Simulation summary

Formula  Symmetry  System  experiment  Functional  Remark  Highest zone-center phonon frequency [cm⁻¹]
HfSn2S4Se2  P-3m1, trigonal  -  -  optB88-vdW  without LO-TO splitting  319
TiNbSi2  Immm, orthorhombic  -  -  MACE-MPA-0 (machine-learned potential)  without LO-TO splitting  372
In5P3AsSb  Cm, monoclinic  (001) biaxial strain, ε = +0.75%  -  r²SCAN  without LO-TO splitting  320
CaHf2Pt2  I4/mmm  -  -  PET-OMat-S (machine-learned potential)  without LO-TO splitting  180
4Hb-TaS2  P63/mmc  +0.5% biaxial strain in the (0001) plane  unstrained TaS2 (2H, P63/mmc): highest zone-centre phonon 404 cm⁻¹ (single crystal, 300 K, Raman spectroscopy)  HSE06+D3(BJ)  without LO-TO splitting  415
Tl2SnPbS3  Cm  -  -  PET-MAD-S 1.6 (machine-learned potential)  without LO-TO splitting  254
SnGe  Pmna, orthorhombic  -  -  r²SCAN  without LO-TO splitting  265
Cr2Mn3Al  P4/mmm, tetragonal  P = 5 GPa  -  GGA-PBEsol  without LO-TO splitting  392